First-principles data

compound & symmetry & case & observed & theory & remark & result \\
\hline
Mo$_{5}$Ta$_{3}$ & P4/mmm, No. 123 & - & - & HSE & - & density of states N(E) averaged over approximately E$_{F}$ ± 0.2 eV 0.396 states/eV per atom; Voigt–Reuss–Hill shear modulus 103.7 GPa; Young's modulus E in the Hill approximation 274.3 GPa; second-order elastic constant C$_{11}$ 473.0 GPa; second-order elastic constant C$_{12}$ 151.0 GPa; second-order elastic constant C$_{13}$ 159.4 GPa \\
Ag$_{2}$Si$_{3}$ & P-3m1, No. 164 & - & - & AM05 & - & density of states N(E) averaged over approximately E$_{F}$ ± 0.2 eV 0.301 states/eV per atom \\
NbTa$_{2}$W$_{8}$ & C2/m, No. 12 & - & - & r²SCAN & - & volume 16 A^3/atom \\
MnFeCo20Pt2 & Amm2 & - & - & GGA-PBEsol & - & volumetric mass density 10.61 g/cm^3; mean nearest-neighbour (NN) spacing 2.434 Å; a-axis length 12.12 Å; b 5.047 Å; length of lattice vector c 8.594 Å; average of the 12 shortest interatomic distances from the Pt site 2.532 Å \\
tetragonal SrHfO3 & I4/mcm & at 3 GPa & SrHfO3 (perovskite) at ambient pressure: density 7.74 g/cm³ (from unit-cell volume) & r²SCAN & - & a-axis length 5.695 Å; length of lattice vector c 8.234 Å; volumetric mass density 7.812 g/cm^3; mean nearest-neighbour (NN) spacing 2.166 Å; average of the 6 shortest interatomic distances from the Hf site 2.059 Å \\
AuIn$_{2}$Pd$_{6}$ & C2/m, No. 12 & - & - & GGA-PBEsol & - & E$_{f}$ -0.4 eV/atom \\
AgCa$_{2}$CuF$_{2}$S$_{2}$ & P-4m2, No. 115 & on the lattice of Sr2AgCuS2F2 & - & optB88-vdW & - & average electron effective mass 0.30 m_e \\
body-centered cubic argon & - & - & - & HSEsol & doubtful: it includes the strain energy of another functional's geometry & ΔE vs. FCC 1.83 meV atom⁻¹ \\
Cd2Al2SiGeO8F2 & C2 & -0.8% uniaxial strain along [010] & - & HSE & - & theoretical VBM–CBM gap 4.5 eV \\
Pb$_{2}$SnTe$_{4}$Zn & P4/mmm, No. 123 & at 4 GPa & - & r²SCAN & - & volume change -7.650 % \\
TaAg2 & Immm & - & - & GGA-PBEsol & - & volume 17 A^3/atom \\
NbO$_{5}$Ta & Pm, No. 6 & - & - & GGA-PBEsol & - & E$_{f}$ -2.8 eV/atom \\
CoIrMgSn & F-43m, No. 216 & on the lattice of MgRuIrSn & - & WC & - & net magnetic moment μ 0.1 μB per atom \\
GdHgAsO & P4/nmm & - & - & GGA-PBEsol & - & volume 19 A^3/atom \\
Cu$_{5}$Mo$_{2}$Rh & Amm2, No. 38 & - & - & HSE & - & density of states N(E) averaged over approximately E$_{F}$ ± 0.2 eV 0.509 states/eV per atom \\
GeMnSr & P4/nmm, No. 129 & - & - & PBEsol+SOC & - & net magnetic moment μ 0.7 μB per atom \\
monoclinic digallium trisulfide & Cc, No. 9 & - & band gap 3.05 eV (monoclinic, single crystal, 300 K, thermoreflectance) & HSE & - & theoretical E$_{g}$ (direct) 2.984 eV; hole effective mass (harmonic mean over directions) 0.895 m_e \\
NiS$_{6}$Ti$_{3}$ & R-3, No. 148 & -1.5% uniaxial strain along [1-100] & - & GFN1-xTB (tight binding) & doubtful: it relaxed to a cell whose proportions differ from the given one's by over 8% & density of states N(E) averaged over approximately E$_{F}$ ± 0.2 eV 2.032 states/eV per atom; E(ε) − E(0) 0.710 meV atom⁻¹; uniaxial stress (tension positive) -1.193 GPa \\
Ce$_{2}$MnRuSi$_{2}$ & P-4m2, No. 115 & - & - & GGA-PBEsol & - & E$_{f}$ -0.6 eV/atom \\
HfO$_{4}$V & P-42$_{1}$m, No. 113 & on the lattice of HfNbO4 & - & GGA-PBEsol & - & density of states N(E) averaged over approximately E$_{F}$ ± 0.4 eV 0.394 states/eV per atom; degree of spin polarisation around E$_{F}$ 97.52 %; maximum local spin moment 1.012 μB \\
infinite-layer YNiO2 & P4/mmm & - & - & HSE & - & theoretical VBM–CBM gap 0.0 eV \\
Al5As2Sb3 & R-3m & - & - & GGA-PBEsol & - & volume 21 A^3/atom \\
IrLaSi$_{2}$ & Cmcm, No. 63 & - & - & r²SCAN & - & volumetric mass density 8.252 g/cm^3; mean nearest-neighbour (NN) spacing 2.594 Å; a-axis length 4.345 Å; b 16.95 Å; length of lattice vector c 4.232 Å; mean first-shell distance at the Si site 2.459 Å \\
Br$_{6}$Cd$_{3}$HfSe$_{2}$ & P2$_{1}$/c, No. 14 & - & - & r²SCAN & doubtful & average electron effective mass 0.86 m_e \\